K$_2$HgSnBr$_6$ (P4/mmm), fixed K$_2$HgSnCl$_6$ cell / DFT-PBE / DOS near E$_F$ (about ±0.2 eV): 0.090 states/eV per atom
Sr$_2$HfZrO$_6$ (Fm$\bar{3}$m), under 5 GPa pressure / DFT (LDA) / G$_{VRH}$: 109.7 GPa / Hill Young's modulus E$_H$: 278.9 GPa / C11: 432.7 GPa / C12: 89.24 GPa / C44: 80.55 GPa
TaReSe$_4$ (P$\bar{6}$m2), under 1 GPa pressure / PBE+D3(BJ) / calculated E$_{gap}$: 0.00 eV
MoVN2 (P4/mmm), at 5 GPa / DFT-PBEsol / atomic volume: 9.1 Å³/atom
SiGe (P6$_3$mc), (0001) biaxial strain, ε = -4.5% / DFT-PBE / E$_{strain}$: 58.18 meV per atom / average in-plane stress (tensile positive): -9.891 GPa
CrZnSSe (Cm) / MACE-MPA-0 (machine-learned potential) (remark: not the ground state; doubtful) / atomic volume: 22.6 Å³/atom
Hf$_2$TiC$_2$N (P$\bar{3}$m1) / DFT-PBEsol / atomic volume: 11.2 Å³/atom
GeSe, sheet / DFT-PBE / average in-plane Young's modulus Y$_{2D}$: 34.74 N/m
ZrWS$_2$ (Pmm2), -3% [010] uniaxial strain / PW91 / DOS near E$_F$ (about ±0.2 eV): 0.515 states/eV per atom / avg. Fermi velocity v$_F$: 4.673 10⁵ m/s
WMoSi$_4$ (Cmme), (010) biaxial strain, ε = +2% / WC / DOS near E$_F$ (about ±0.4 eV): 0.120 states/eV per atom
gold, (001) biaxial strain, ε = +0.8% / EAM (force field) / atomic volume: 16.9 Å³/atom; vs expt.: unstrained Au (Fm-3m): volume = 16.88 Å³/atom (293 K, diffraction)
MgSn (R$\bar{3}$m) / PET-OMat-S (machine-learned potential) (remark: doubtful: it relaxed to a cell whose proportions differ from the given one's by over 8%; without LO-TO splitting) / highest optical phonon frequency at Γ: 227 cm-1